Simulation summary

Experimentally, Zn3Ta2O8 (C2/c) has a band gap of 4.5 eV (powder, UV-Vis diffuse reflectance). With hybrid DFT (HSE06), we obtain for Zn3Ta2O8 in C2/c a calculated electronic band gap of 5.5 eV. Calculations on MoCr5Si2 in P-4m2 with DFT (r2SCAN) yield a mean Bader basin volume V_Bader of Mo of 14.6 Å3, a mean Bader basin volume V_Bader of Cr of 10.7 Å3 and a mean Bader basin volume V_Bader of Si of 14.7 Å3.